DFT results

Q: What does rev-vdW-DF2 give for RhSeSO8 [Cm]?
A: The reflectance at 589 nm is 15.16 %, the refractive index at 589 nm is 2.246, the extinction coefficient at 589 nm is 0.231, the refractive index at 193 nm is 1.455 and the extinction coefficient at 193 nm is 0.722.

Q: What does PET-MAD-S 1.6 (machine-learned potential) give for NbLaCa2O6 [P21/c] (+1% uniaxial strain along [001])?
A: The volume is 14 Å³ per atom.

Q: What does SevenNet-l3i5 (machine-learned potential) give for Co3AlSc2 [R-3m]?
A: The elastic constant C44 is 29.03 GPa, the Poisson's ratio (Hill average) is 0.368, the longitudinal speed of sound in a polycrystal is 5.577 km/s, the transverse speed of sound in a polycrystal is 2.549 km/s and the elastic Debye temperature is 352.1 K.

Task: estimate the PBEsol+DMFT result for MnCo4Al2Cd [Pmmm] (on the lattice of MnCo4Al2In).
Answer: largest lasting moment of a d shell in the paramagnet 3.235 μB and largest instantaneous moment of a d shell 3.462 μB

Q: What does r²SCAN give for Al2CrTa3C2 [P3m1]?
A: The volume is 13 Å³ per atom.

Task: estimate the r2SCAN+rVV10 result for SnPb4Se3Te2 [R-3m].
Answer: volume 30 Å³ per atom

Task: estimate the mBJ result for BiSrCs [P4/nmm] (at 2 GPa).
Answer: mean electron effective mass 0.25 electron masses

Task: estimate the GGA-PBEsol result for NbP2 (niobium diphosphide) [C2/m].
Answer: volume 16 Å³ per atom

Task: estimate the MACE-MPA-0 (machine-learned potential) result for NiFe7 [Pmmm].
Answer: volume 12 Å³ per atom

Task: estimate the HSE06+D3 result for C10H4Cl2N2S [P-1] (at 6 GPa).
Answer: lattice constant a 6.106 Å, lattice constant b 8.140 Å, lattice constant c 8.911 Å, density 2.185 g/cm³, mean distance to the nearest neighbour 1.275 Å and shortest distance from H to its first shell of neighbours 1.077 Å
As measured, C10H4Cl2N2S (P-1) has a = 6.888, b = 8.696, c = 9.612 Å (single crystal, 299 K, single-crystal diffraction, on the paper's own axes).

Q: What does GGA-PBEsol give for NbCu2 [I4/mmm] (on the lattice of MoCu2)?
A: The elastic Debye temperature is 395.2 K.

Q: What does SevenNet-0 (machine-learned potential) give for Sc2CrAg [P4/mmm]?
A: The formation energy is -0.1 eV per atom.

Q: What does GGA-PBEsol give for HgLi2SiSSe3 [P1] (P1 order with 50% unlike pairs)?
A: The energy relative to the Cm order with 67% unlike pairs is 6.336 meV/atom.

Task: estimate the r²SCAN result for perovskite AlTi3N (+3.6% uniaxial strain along [001]).
Answer: calculated band gap 0.0 eV

Q: What does EAM (force field) give for Au8Ag3 [C2/m] (+1.5% biaxial strain in the (001) plane)?
A: The volume is 17 Å³ per atom.

Q: What does BEEF-vdW give for PdZn6Co [P4/mmm] (at 10 GPa)?
A: The density of states within about 0.2 eV of the Fermi level is 0.490 states/eV per atom.

Task: estimate the HSE result for Zn2HgMgSe2S2 [Cm].
Answer: calculated smallest direct gap 1.920 eV, shear modulus (Hill average) 22.65 GPa, Young's modulus (Hill average) 60.28 GPa, Poisson's ratio (Hill average) 0.330, longitudinal speed of sound in a polycrystal 4.203 km/s and transverse speed of sound in a polycrystal 2.116 km/s

Q: What does GGA-PBEsol give for AlPd3Mn2 [P4mm] (no spin)?
A: The density is 9.647 g/cm³ and the mean distance to the nearest neighbour is 2.565 Å.

Task: estimate the r²SCAN result for LaTaO4 [Cmc21].
Answer: mean electron effective mass 1.51 electron masses

Task: estimate the GGA-PBEsol result for Mg6Cd2S5Te3 [P3m1] (-1% biaxial strain in the (0001) plane).
Answer: volume 26 Å³ per atom

Q: What does HSE give for Sc2Sr2O5 [P4/mmm]?
A: The calculated band gap is 3.5 eV.

Q: What does PET-OMat-S (machine-learned potential) give for NiPt2Fe [P4/mmm] (-0.75% biaxial strain in the (001) plane)?
A: The energy relative to the unstrained cell is 1.149 meV/atom and the mean in-plane stress, positive in tension is -1.679 GPa.

Q: What does EAM (force field) give for Al7Ti2 [Fmmm] (remark: without LO-TO splitting)?
A: The highest zone-center phonon frequency is 375 cm⁻¹.

Task: estimate the r2SCAN+D3(BJ) result for Hf4O4TeS3 [I4mm].
Answer: hole mass (harmonic mean over directions) 0.493 m_e and median energy of the optical transitions 5.876 eV

Task: estimate the RS-DDH result for NaSnCl3 (sodium tin trichloride) [Pm] (on the lattice of CuSnCl3).
Answer: calculated band gap 4.9 eV

Q: What does HSE give for Ag2Ni4MoTi [P-4m2]?
A: The formation energy is 0.3 eV per atom.

Q: What does HSE give for MoSnO2 [P3m1]?
A: The calculated band gap is 0.0 eV.

Task: estimate the rVV10 result for C20H16Br2 [P-1] (remark: doubtful).
Answer: hole mass (harmonic mean over directions) 3.878 m_e

Q: What does HLE16 give for BN (boron nitride) [P-6m2] (remark: doubtful)?
A: The hole mass (harmonic mean over directions) is 1.177 m_e.

Task: estimate the r²SCAN result for Ca2Ir3As4 [P4mm] (-0.75% uniaxial strain along [001]).
Answer: lattice constant a 4.163 Å, lattice constant c 9.878 Å, density 9.279 g/cm³, mean distance to the nearest neighbour 2.591 Å, shortest distance from As to its first shell of neighbours 2.378 Å and longest distance from As to its first shell of neighbours 2.527 Å

Task: estimate the SevenNet-l3i5 (machine-learned potential) result for EuNi2Ga [P63/mmc] (remark: without LO-TO splitting).
Answer: highest zone-center phonon frequency 253 cm⁻¹

Q: What does r²SCAN give for wurtzite-kesterite copper zinc silicon sulfide?
A: The calculated smallest direct gap is 2.171 eV.
Experimentally, Cu2ZnSiS4 (wurtz-stannite, Pmn21) has a smallest direct gap of 3.48 eV (single crystal, E parallel to c, extrapolated to 0 K, piezoreflectance).